Calculated properties

Calculations on ordered CdBiO₂Br₀.₅Cl₀.₅ (Pm) with MACE-MPA-0+D3(BJ) (machine-learned potential) yield a volume of 20 Å³ per atom.

Calculations on BaFe₂PAs (I4mm) with SevenNet-l3i5 (machine-learned potential) yield a volume of 19 Å³ per atom.

With PET-OMAD-S (machine-learned potential), we obtain for zinc-blende TiC (F-43m) a volume of 13 Å³ per atom. Measurements on TiC (Fm-3m) find a volume of 10.13 Å³/atom (diffraction).

Calculations on A15 Ta₃Au with EAM (force field) yield a volume of 19 Å³ per atom. In the lab, Ta3Au (Pm-3n) shows a volume of 17.78 Å³/atom (diffraction).

With DFT-PBEsol, we obtain for alpha-quartz GeO₂ a volume of 14 Å³ per atom. In the lab, it shows a volume of 13.53 Å³/atom (diffraction).

With DFT-PBEsol, we obtain for ordered Ba₀.₂₅Ca₀.₇₅ZrO₃ (P-42m) a volume of 13 Å³ per atom.

Calculations on Li₂SeO₄ (P2₁/c) with DFT-r2SCAN yield a volume of 13 Å³ per atom. When Li2SeO4 (R-3) is measured, the volume is 12.41 Å³/atom (diffraction).

With DFT-PBEsol, we obtain for SrCaNi4As4 (C2/m) a volume of 17 Å³ per atom.

Calculations on HfZrTa4Nb6N12 (Cm) with DFT-PBEsol yield a volume of 11 Å³ per atom.

With DFT-r2SCAN, we obtain for chalcopyrite LiGaTe₂ a volume of 30 Å³ per atom.

Calculations on galena (PbS) with DFT-PBEsol yield a volume of 26 Å³ per atom. Experiment gives it a volume of 25.91 Å³/atom (150 K, diffraction).

Calculations on ilmenite-type ZnGeO₃ (R-3) with r2SCAN+D3(BJ) yield a volume of 10 Å³ per atom.

With MACE-MPA-0 (machine-learned potential), we obtain for Si₂GeN₄ (Imma) a volume of 9 Å³ per atom.

With PBE+D3, we obtain for Li2Ag2Sn2Sb3As (Fmm2) a volume of 26 Å³ per atom.

With DFT-r2SCAN, we obtain for KNaSe (F-43m) a volume of 33 Å³ per atom. Experimentally, KNaSe (Pnma) has a volume of 28.00 Å³/atom (diffraction).

With MACE-MPA-0 (machine-learned potential), we obtain for Mn₃Pd₂Au (Cmmm) (remark: doubtful: it relaxed to a cell whose proportions differ from the given one's by over 8%) a volume of 16 Å³ per atom.